C10H6Se2 (P-1): calculated and measured properties

Volume: calculated: r2SCAN+D3(BJ)-ATM 11.79 Å³/atom; r2SCAN+D3(BJ) 11.62 Å³/atom; r2SCAN+rVV10 11.55 Å³/atom; rVV10 11.63 Å³/atom; HSE06+D3 12.22 Å³/atom; PET-OMat-S+D3(BJ) (machine-learned potential) 11.75 Å³/atom | experiment: 12.25 Å³/atom (298 K, diffraction)